Calculated properties

We ran PET-OMat-S (machine-learned potential) on RuIrSi4 [P4/mmm] and found that its single-crystal elastic constant C44 is 53.49 GPa.
We ran PBE on Hf3SnO8 [Fmm2] and found that its CBM effective mass is 0.77 m0.
When Li2Ga [P63/mmc] is calculated with PBE, the ΔEf is -0.21 eV per atom. When Li2Ga (Cmcm) is measured, the formation enthalpy is -73.8 kJ/mol (by direct reaction calorimetry).
We ran GFN1-xTB (tight binding) on Pb2SeTe [Pm] (biaxially strained by +3% in the (010) plane, cell otherwise fixed) and found that its energy relative to the unstrained structure is 21.37 meV per atom and its direction-averaged in-plane stress σip (positive for tension) is 3.490 GPa.
When Sr2ZrSnO6 [Pmna] is calculated with optB86b-vdW (remark: doubtful), the harmonic mean of the directional hole effective masses is 2.092 m0.
We ran PET-OMAD-S+D3(BJ) (machine-learned potential) on W2Mo2S7Se [Pm] (-2.4% biaxial strain in the (001) plane) and found that its atomic volume is 16.1 Å^3/atom.
We ran SevenNet-l3i5 (machine-learned potential) on a 2D sheet of MnNiP2S6 (uniaxially strained by +2% along a shortest lattice vector) and found that its energy relative to the unstrained structure is 1.603 meV per atom and its σ2D (uniaxial, tensile positive) is 0.839 N/m.
When MgLi2 [Fd-3m] ((001) biaxial strain, ε = +1%) is calculated with PBEsol, the calculated density is 1.056 g/cm^3, the mean NN distance is 2.914 Å, the shortest Mg–neighbor distance in the first coordination shell is 3.220 Å, the distance from magnesium to the furthest atom in its first coordination sphere is 3.392 Å and the out-of-plane strain normal to (001) is -0.702 %.
We ran PBE on PbHg4S5 [Imm2] ((100) biaxial strain, ε = -1%) and found that its CBM effective mass is 0.54 m0.
We ran PW91 on LiGaO2 [P4/mmm] and found that its calculated minimum vertical band gap is 1.649 eV. Experimentally, LiGaO2 (orthorhombic, Pna21) has a band gap of 5.6 eV.
We ran MACE-MPA-0 (machine-learned potential) on Hf2Ir3Pt3B2 [P4mm] and found that its ΔEf is -0.59 eV per atom.
We ran PBE on CoNi2P3 [Cmc21] and found that its atomic volume is 12.2 Å^3/atom.
We ran r2SCAN on Sn2ZrPbO6 [Fm-3m] and found that its atomic volume is 14.6 Å^3/atom.
We ran PBEsol on TiSiGe [C2/m] (+1.2% biaxial strain in the (001) plane) and found that its density of states within about 0.4 eV of the Fermi energy is 0.351 states/eV per atom, its energy relative to the unstrained structure is 2.785 meV per atom and its direction-averaged in-plane stress σip (positive for tension) is 2.846 GPa.
When AlSb [F-43m] is calculated with MACE-MPA-0+D3(BJ) (machine-learned potential), the GH is 25.43 GPa, the Hill-averaged Young's modulus is 67.09 GPa, the single-crystal elastic constant C11 is 83.91 GPa, the single-crystal elastic constant C12 is 50.66 GPa, the single-crystal elastic constant C44 is 33.82 GPa and the ν (Hill average) is 0.319. Measurements on it find a shear modulus of 31.9 GPa, a Young's modulus of 83 GPa (polycrystal, 298 K), a C11 of 87.69 GPa (single crystal, 298 K), a C12 of 43.41 GPa (single crystal, 298 K), a C44 of 41.55 GPa (sphalerite, 300 K, ultrasonic wave propagation) and a Poisson's ratio of 0.33 (zincblende).
We ran PBE on zircon-type ZrSiO4 (biaxially strained by +3% in the (100) plane, cell otherwise fixed) and found that its harmonic mean of the directional hole effective masses is 2.547 m0, its energy relative to the unstrained structure is 31.16 meV per atom and its direction-averaged in-plane stress σip (positive for tension) is 13.91 GPa.
When Fe2Ru3Ni3 [Pmmm] is calculated with PET-OMat-S (machine-learned potential) (remark: without LO-TO splitting), the highest Γ-point phonon frequency is 249 1/cm.
We ran PBEsol on akimotoite (magnesium metasilicate) [R-3] ((0001) biaxial strain, ε = +1.5%) (remark: without LO-TO splitting) and found that its highest Γ-point phonon frequency is 757 1/cm. In experiments on unstrained MgSiO3 (R-3), the highest zone-centre phonon is 802 cm⁻¹ (powder, 293 K, Raman spectroscopy).
When SrVSb2 [I4/mmm] is calculated with PBEsol (remark: not the ground state), the ΔEf is -0.44 eV per atom.
We ran HSEsol on InGaP2 [P-4m2] (at the lattice parameters of InAlP2) and found that its calculated minimum vertical band gap is 1.739 eV. In experiments on unstrained Ga0.5In0.5P (alloy, F-43m), the band gap is 1.9 eV (298 K, direct, random alloy (disordered Ga/In)).
When MoP [P-6m2] (+3.6% uniaxial strain along [11-20], other dimensions held) is calculated with r2SCAN, the density of states within about 0.2 eV of the Fermi energy is 0.427 states/eV per atom and the Fermi velocity averaged over the Fermi surface is 5.715 10⁵ m/s.
We ran PET-OMat-S (machine-learned potential) on CdNiS2 [Fd-3m] and found that its frequency of the lowest Γ-point optical mode (negative values denote imaginary frequencies) is 49.03 1/cm.
When YCu2Lu [Fm-3m] is calculated with PBE, the atomic volume is 20.4 Å^3/atom.
We ran r2SCAN on Cs2ClBr [P4/mmm] ((001) biaxial strain, ε = +1.5%) and found that its atomic volume is 38.9 Å^3/atom.
We ran optB88-vdW on Sn3Si7 [I-4m2] (uniaxially strained by +1.5% along [001]) and found that its calculated electronic band gap is 0.00 eV.
We ran PBEsol on HfWAlC [P-6m2] and found that its ΔEf is -0.42 eV per atom.
When Cd2Mn2SeTe3 [Cm] is calculated with PBEsol, the net magnetization is 1.25 Bohr magnetons per atom.
We ran r2SCAN on Al4NPAs2 [R3m] (at 9 GPa) and found that its a is 3.647 Å, its unit cell dimension c is 36.25 Å, its calculated density is 3.611 g/cm^3, its mean NN distance is 2.168 Å, its shortest As–neighbor distance in the first coordination shell is 2.312 Å and its distance from arsenic to the furthest atom in its first coordination sphere is 2.366 Å.
When Hf3ZrO8 [Cmmm] is calculated with PBE (remark: doubtful: it includes the strain energy of another functional's geometry), the ΔEf is -3.49 eV per atom.
When SrNi2Cr2O8 [P1] is calculated with r2SCAN, the maximum spin magnetic moment on a single atom is 1.630 Bohr magnetons.
When Ta3W2C5 [I4/mmm] (pressurized to 4 GPa) is calculated with PBE, the atomic volume is 10.8 Å^3/atom.
We ran PBEsol on MgGePb2N4 [Fmm2] and found that its density of states within about 0.4 eV of the Fermi energy is 0.333 states/eV per atom and its configurational energy (I-4 ordering taken as zero) is 44.46 meV per atom.